DFT results

Within DFT (PBEsol), LaNiBiO [P4/nmm] is found to have a volume of 19 Å³/atom.
Within r2SCAN+rVV10, BaMgF4 [Cmcm] is found to have a volume of 14 Å³/atom. In experiments on BaMgF4 (Cmc21), the volume is 14.43 Å³/atom (10 K, diffraction).
Within r2SCAN meta-GGA, Hg2CdZnS4 [I-42m] is found to have a volume of 24 Å³/atom.
Within r2SCAN+rVV10, TiSnSe3 [Pnma] is found to have a volume of 25 Å³/atom.
Ba5Sb2O2 [C2/m] was studied in r2SCAN meta-GGA, where its volume equals 34 Å³/atom.
Within r2SCAN meta-GGA, Na2Ni(CN)4·3H2O [P-1] is found to have a volume of 12 Å³/atom. In experiments on Na2Ni(CN)4·3H2O (P-1), the volume is 12.29 Å³/atom (30 K, diffraction).
Ca3Ga3Ge2TaO14 [P321] was studied in HSE06 hybrid DFT, where its volume equals 13 Å³/atom.
Zn2NiSeO6 [C2/c] was studied in r2SCAN+U, where its volume equals 11 Å³/atom.
Within HSE06 hybrid DFT, stannite Cu2ZnGeS4 is found to have a volume of 19 Å³/atom.
Within r2SCAN+rVV10, bismoclite (BiOCl) (ISPIN = 1) is found to have a volume of 19 Å³/atom. In the lab, BiOCl (P4/nmm) shows a volume of 18.59 Å³/atom (diffraction).
Within r2SCAN+rVV10, Hg3Cd8OsTe12 [P1] is found to have a volume of 34 Å³/atom.
Within r2SCAN meta-GGA, Hf3Al [Cmcm] is found to have a volume of 21 Å³/atom.
scheelite-type HoVO4 was studied in r2SCAN meta-GGA, where its volume equals 12 Å³/atom. When HoVO4 (I41/amd) is measured, the volume is 12.98 Å³/atom (diffraction).
TlV3O8 [P2_1/m] was studied in r2SCAN meta-GGA, where its volume equals 14 Å³/atom. Measurements on it find a volume of 13.55 Å³/atom (diffraction).
Zn2SiO4 [I-42d] was studied in r2SCAN meta-GGA, where its volume equals 11 Å³/atom. When Zn2SiO4 (R-3) is measured, the volume is 12.46 Å³/atom (diffraction).
Within r2SCAN meta-GGA, CdZn3S4 [P-43m] is found to have a volume of 21 Å³/atom.
Within r2SCAN+rVV10, Pb15NbTe24 [P1] is found to have a volume of 34 Å³/atom.
Within r2SCAN meta-GGA, Tb5Ge3C [P6_3/mcm] is found to have a volume of 23 Å³/atom.
Within r2SCAN meta-GGA, SrCu5P3 [Cmcm] is found to have a volume of 15 Å³/atom.
Ca3Nb2O8 [R-3m] was studied in r2SCAN meta-GGA, where its volume equals 15 Å³/atom.
TlSe-type InGaTe2 was studied in r2SCAN meta-GGA, where its volume equals 31 Å³/atom.
Within r2SCAN meta-GGA, Zr10Al6N [P-31m] (ISPIN = 1) is found to have a volume of 19 Å³/atom.
Sc9As5O5 [P4/n] was studied in r2SCAN+rVV10, where its volume equals 17 Å³/atom.
Within r2SCAN+rVV10, FeSb2 [Pnnm] is found to have a volume of 21 Å³/atom. When it is measured, the volume is 20.32 Å³/atom (diffraction).
Within r2SCAN+rVV10, Y3In5 [Cmcm] is found to have a volume of 25 Å³/atom.
Within r2SCAN meta-GGA, Hf3CuN [Cmcm] is found to have a volume of 16 Å³/atom.
Within r2SCANh, CaZn15Ta8N24 [P1] is found to have a volume of 13 Å³/atom.
Within r2SCAN0, Ag8Bi7OsF32 [C2/m] is found to have a volume of 15 Å³/atom.
Within r2SCAN+rVV10, Tl2SbSe [P4/mmm] is found to have a volume of 28 Å³/atom.
Sr2Ca2N3 [C2/m] was studied in r2SCAN meta-GGA, where its volume equals 21 Å³/atom.
double perovskite Ca3TeO6 was studied in vdW-DF-cx, where its volume equals 13 Å³/atom.
Ge4Te3Se [P2/c] was studied in r2SCAN+rVV10, where its volume equals 26 Å³/atom.